Calculations on a two-dimensional crystal of α-tin monoxide (space group P4/nmm) (1-layer) with DFT (LDA) yield a theoretical bandgap energy of 2.95 eV. In experiments on SnO (P4/nmm), the optical gap is 4.2 eV (nanostructure, 1 layer, electron energy-loss onset).
With DFT-PBE, we obtain for a (100)-oriented TiSiGe surface (space group Fdd2) (6.1 Å thick film) a density of states N(E) averaged over approximately EF ± 0.2 eV of 0.754 states/eV per atom.
With DFT-PBE, we obtain for the Ta_Na defect in BaNaP6 (space group Cm) (site fraction 1/4) a unit cell dimension a of 9.194 Å, a lattice parameter b of 7.246 Å, a c of 6.279 Å, a ⟨dNN⟩ (dopant site, 4-fold coordination) of 2.539 Å and a change in average atomic volume of 2.164 %.
With DFT-PBE, we obtain for the (110) surface of SiSn (space group F-43m) (4.3 Å film, hydrogen-capped) an E_vac − E_VBM of 5.01 eV.
With optB86b-vdW, we obtain for the H_C defect in Na5C3N6 (space group Im-3m) (site fraction 1/6) (remark: doubtful: it includes the strain energy of another functional's geometry) an energy of substitution of 6.69 eV.
With DFT (LDA), we obtain for the Au_Ni defect in perovskite potassium nickel trifluoride (site fraction 1/6) a net spin magnetic moment per cell of 1.042 μ_B and a max. atomic spin moment ms of 1.459 μ_B.
With DFT-PBEsol, we obtain for the (010) surface of Mo2C (space group Pbcn) (12.0 Å film) an electron work function of 4.19 eV. As measured, Mo2C (phase not stated) has a work function of 4.74 eV.
Calculations on the Va_Pb (q = 0) defect in PbGe (space group F-43m) (supercell of 32 atoms) with DFT-PBEsol (remark: doubtful) yield a density of states N(E) averaged over approximately EF ± 0.4 eV of 0.406 states/eV per atom.
Calculations on a (10-10)-oriented VTaC2 surface (space group R-3m) (3.6 Å thick film) with DFT-r2SCAN yield a surface formation energy of 2.86 J m-2.
With DFT-r2SCAN, we obtain for the Hf_Zr defect in ZrV2 (space group I41/amd) (biaxial ε∥ = +2.4% on (001), doping level 1/8) a density of states N(E) averaged over approximately EF ± 0.4 eV of 1.683 states/eV per atom.
Calculations on a (001)-oriented MnAu2 surface (space group I4/mmm) (8.6 Å thick film) with DFT-PBEsol yield a density of states N(E) averaged over approximately EF ± 0.2 eV of 0.566 states/eV per atom, a spin polarization near the Fermi level of -40.88 % and a max. atomic spin moment ms of 3.922 μ_B.
With MACE-MPA-0 (machine-learned potential), we obtain for the Va_Hf (q = 0) defect in ordered Hf0.5Zr0.5O2 (space group Cmmm) (24-atom host supercell, chemical potentials taken from the elemental phases) a formation enthalpy of 15.54 eV.
With DFT-PBEsol, we obtain for MgInAl10 (space group C2/m) a density of states N(E) averaged over approximately EF ± 0.4 eV of 0.379 states/eV per atom and an excess enthalpy over a mechanical mixture of P2/m InAl5 and P2/m MgAl5 of -9.925 meV per atom.
With DFT-PBE, we obtain for GeSeS (space group Cc) a volumetric mass density of 3.204 g cm⁻³, an average distance from each atom to its closest neighbor of 2.300 Å, a unit cell dimension a of 8.497 Å, a lattice parameter b of 11.40 Å, a c of 12.45 Å and a β angle of the conventional unit cell of 108.7 degrees. As measured, GeSeS (β) has a density of 3.6 g/cm³ (phase obtained by shock compression).
With r2SCAN+D3(BJ), we obtain for the Bi_Mo defect (site 1 of 3) in NbMo3S8 (space group Pmm2) (site fraction 1/6) a density of states N(E) averaged over approximately EF ± 0.4 eV of 0.350 states/eV per atom.
With DFT-PBE, we obtain for a (100)-oriented TaW surface (space group Cmmm) (8.1 Å thick film) an electron work function of 3.97 eV.
Calculations on sphalerite zinc telluride with DFT-PBEsol yield a mean atomic volume of 27.9 A^3/atom. As measured, it has a volume of 28.08 Å³/atom (diffraction).
Calculations on SnSi4Ge5 (space group I-4m2) with DFT-r2SCAN yield a unit cell dimension a of 3.998 Å and a c of 28.34 Å.
With SevenNet-0+D3(BJ) (machine-learned potential), we obtain for the Va_Y (q = 0) defect (site 1 of 2) in Sc4Y3N7 (space group C2/m) (42-atom host supercell, chemical potentials taken from the elemental phases) a formation enthalpy of 6.91 eV.
With PBE+D3, we obtain for a (010)-oriented orthorhombic cesium lead bromide surface (space group Pnma) (4.5 Å thick film) an electron affinity χ of 2.43 eV.
Calculations on the I_Se defect (site 2 of 6) in WMoSe3Te (space group P3m1) (site fraction 1/18) with PBE+D3(BJ) yield a unit cell dimension a of 3.337 Å, a c of 26.14 Å, a ⟨dNN⟩ (dopant site, 3-fold coordination) of 2.786 Å and a change in average atomic volume of 1.332 %.
Calculations on MnRh2O4 (space group I41/amd) with DFT-r2SCAN yield a max. atomic spin moment ms of 4.377 μ_B.
With PET-OMAD-S (machine-learned potential), we obtain for Ta2Nb13C6N9 (space group Cm) (dopants far apart) an E(pair) − E(isolated defects) of -0.018 eV.
With DFT-PBEsol, we obtain for SnSi7 (space group R3) a unit cell dimension a of 9.645 Å, a c of 5.741 Å, a volumetric mass density of 3.396 g cm⁻³, an average distance from each atom to its closest neighbor of 2.379 Å and a mean interatomic distance between tin and its 4 nearest neighbouring atoms of 2.614 Å.
Calculations on TaNbN (space group P4/nmm) with DFT-PBEsol yield a bulk modulus B of 276 GPa.
Calculations on a (001)-oriented Ni2Cu3 surface (space group Immm) (19.0 Å thick film) with DFT-PBEsol (remark: doubtful) yield a magnetic moment of 0.13 μB/atom.
Calculations on the S_Sb defect (site 5 of 5) in ordered In0.2Al0.8Sb (space group Cm) (site fraction 1/15) with DFT-PBE (remark: doubtful) yield a net spin magnetic moment per cell of 0.096 μ_B and a max. atomic spin moment ms of 0.016 μ_B.
Calculations on a (001)-oriented FeB-type titanium monoboride surface (9.1 Å thick film) with DFT-PBEsol yield a density of states N(E) averaged over approximately EF ± 0.2 eV of 0.726 states/eV per atom.
Calculations on a slab cut parallel to the (110) plane of SnO2 (tin dioxide) (approximately 7 Å thick, with Zr on the outermost Sn sites) with HSEsol yield an electron affinity χ of 3.79 eV.
With DFT-r2SCAN, we obtain for PdAg3 (space group P-6m2) a mean atomic volume of 16.7 A^3/atom.
Calculations on SiC (silicon carbide) (space group R-3m) with DFT-PBEsol yield a formation energy of 0.06 eV/atom. When SiC (β, cubic, F-43m) is measured, the formation enthalpy is -65.3 kJ/mol (298 K).
Calculations on a (100)-oriented ordered Sc0.8In0.2N surface (space group C2/m) (9.2 Å thick film) with DFT-PBE yield an electron work function of 3.13 eV.